DFT results

compound & space group & case & theory & remark & result & observed \\
\hline
ThGeSe & P2$_1$/m & - & r2SCAN+rVV10 & - & net moment 0.00 μB/atom & - \\
intermetallic Ag$_2$Hg$_2$Cd & P$\bar{3}$m1 & - & r2SCAN+rVV10 & - & density 12.30 g/cm³; energy above competing phases 46 meV/atom; cohesive energy 1.82 eV/atom; states at Fermi level 0.25 per eV per atom & - \\
HgIn$_2$Se$_4$ (mercury indium selenide) & I$\bar{4}$2m & - & r2SCAN & - & density 6.08 g/cm³; energy above competing phases -27 meV/atom; cohesive energy 2.79 eV/atom & HgIn2Se4 (defect chalcopyrite, I-4): density 6.3 g/cm³ \\
RbPd$_2$Ge$_2$ (rubidium palladium germanide) & I4/mmm & (001) slab & r2SCAN & - & work function 1.21 eV & - \\
full-Heusler LuNi$_2$Sn (110) & - & non-spin-polarized & r2SCAN & - & surface energy 1.27 J/m2 & - \\
MgTi$_2$S$_4$ (magnesium titanium sulfide) & P3m1 & - & vdW-DF-cx & - & theoretical band gap 0.00 eV & - \\
Ni3GeTe2 & P63/mmc & - & r2SCAN+rVV10 & - & density 7.70 g/cm³; energy above competing phases 6 meV/atom; cohesive energy 4.22 eV/atom; states at Fermi level 0.56 per eV per atom & density 7.89 g/cm³ (hexagonal, X-ray density) \\
MgCuSn & P4/nmm & (001) surface & RPBE & - & adsorption energy of H by RPBE 0.37 eV & - \\
ThTeO$_4$ & Pca2$_1$ & - & r2SCAN+D4 & - & net moment 0.00 μB/atom & - \\
Si: silicon with 1 B and 1 F added, and 3 Si removed, in charge state −1, structure cf848e & - & - & our DFT code (PBEsol) & - & energy from the start -0.56 eV & - \\
Si-terminated 3C-SiC(111) surface fully covered with Cl, F and H in a 1:1:1 ratio (ε = −2%) & - & - & PBEsol & - & grafting energy -0.611 eV per site & - \\
ThPo & Pm$\bar{3}$m & - & PBE & - & volume 30.8 Å³/atom & - \\
Ir/Co$_2$/Os$_1$/Ag$_2$ stack under +0.5% strain & - & - & PBEsol & - & strain energy of magnet and cap 1.65 J/m² & - \\
Pt$_6$Pb$_2$P (platinum lead phosphide) & I4/mmm & - & r2SCAN & - & energy of formation -0.24 eV/atom & - \\
LaGeBr & R$\bar{3}$m & - & r2SCAN+rVV10 & - & energy of formation -1.48 eV/atom & - \\
intermetallic Na$_2$Pd$_2$Ag (101) & Immm & - & r2SCAN & - & work function 3.37 eV & - \\
NdB$_3$O$_6$ (neodymium metaborate) & C2/c & - & HSE06 & 4f levels left out & theoretical band gap 7.38 eV & - \\
Ce$_4$H(NH$_2$)$_3$N$_4$ & Cm & - & PBEsol & - & energy of formation -0.87 eV/atom & - \\
wurtzite zinc telluride & P6$_3$mc & - & HSE06+D3 & - & theoretical band gap 2.45 eV & ZnTe (P63mc): band gap 2.3 eV (nanostructure, micro-photoluminescence of single nanowires at room temperature) \\
In$_4$As$_3$Sb at a strain of −1.5% & - & - & VASP (HSE06, coarse mesh) & - & log10 of the direct electron Auger coefficient Cn -25.52 cm⁶/s; log10 of the direct hole Auger coefficient Cp -25.81 cm⁶/s; height of the lowest X or L valley 0.911 eV & - \\
InRhV$_2$O$_8$ (indium rhodium vanadium oxide) & Pmma & - & r2SCAN & - & density 4.86 g/cm³; energy above competing phases 18 meV/atom; cohesive energy 5.38 eV/atom & - \\
intermetallic Au$_2$InGa$_2$Sn & R3m & - & r2SCAN+rVV10 & - & energy of formation -0.18 eV/atom & - \\
GaP with 1.2×10¹⁵ cm⁻³ Mg at +0.52% strain & - & - & VASP (PBEsol) & - & binding energy 43.5 meV; rms radius 2.58 nm; freeze-out temperature 81.6 K & - \\
Na$_2$ZrF$_6$ (disodium hexafluorozirconate) & Pmn2$_1$ & - & PBEsol & - & density 3.52 g/cm³ & - \\